Simulation summary

r²SCAN+D3(BJ) predicts that SiBiTe3 in P-31m has a calculated Eg (direct) of 1.074 eV. Experimentally, SiBiTe3 (R-3) has a band gap of 0.25 eV (infrared absorption edge).

DFT-r2SCAN gives a vanadium atom occupying a cadmium lattice site in hexagonal CdSe (1 of 18 replaced) a lattice parameter a of 4.337 Å, a lattice parameter c of 7.051 Å and a per-atom volume change ΔV/V0 of -0.530 %.